Simulation summary

- monoclinic ordered Sc0.25In0.5Ga0.25N in #12, aluminum atom occupying a gallium lattice site (Al_Ga), 1 in 6: DFT (r2SCAN) lattice constant a 10.56 Å, lattice constant b 3.193 Å, lattice constant c 5.535 Å, mean distance from the doped site to its 6 nearest neighbours 2.143 Å, change in volume per atom -0.410 %
- orthorhombic Ta17NiB12 in #38: DFT (r2SCAN) lattice constant a 9.858 Å, lattice constant b 8.649 Å, lattice constant c 8.763 Å
- Ni2AuGa in P4/mmm, Zn substituting for Ga, 1 in 8: DFT (r2SCAN) lattice constant a 3.809 Å, lattice constant c 3.559 Å, mean distance from the doped site to its 12 nearest neighbours 2.648 Å, change in volume per atom -0.081 %
- orthorhombic MoMnCo6 in #38: DFT (r2SCAN) (remark: doubtful: the cells may be in different spin or electronic states, so their differences needn't come from the stated change) lattice constant a 4.153 Å, lattice constant b 5.032 Å, lattice constant c 8.713 Å, density 9.200 g/cm³, mean distance to the nearest neighbour 2.483 Å
- MAX-phase V2GaC, selenium atom occupying a carbon lattice site (Se_C), 1 in 8: DFT (r2SCAN) lattice constant a 2.977 Å, lattice constant c 12.85 Å, mean distance from the doped site to its 6 nearest neighbours 2.271 Å, change in volume per atom 4.641 %
- tetragonal LuBi2O4At in #123: DFT (r2SCAN) lattice constant a 3.892 Å, lattice constant c 9.834 Å
- orthorhombic HfPdSi in #62: DFT (r2SCAN) lattice constant a 6.579 Å, lattice constant b 3.861 Å, lattice constant c 7.568 Å; vs measured: a = 6.57, b = 3.874, c = 7.565 Å (diffraction, on the paper's own axes)
- Ca2Rh4AlSi3 in C222, Sb substituting for Si (4-fold site), 1 in 9: DFT (r2SCAN) lattice constant a 5.852 Å, lattice constant b 5.845 Å, lattice constant c 10.03 Å, mean distance from the doped site to its 4 nearest neighbours 2.638 Å, change in volume per atom 1.955 %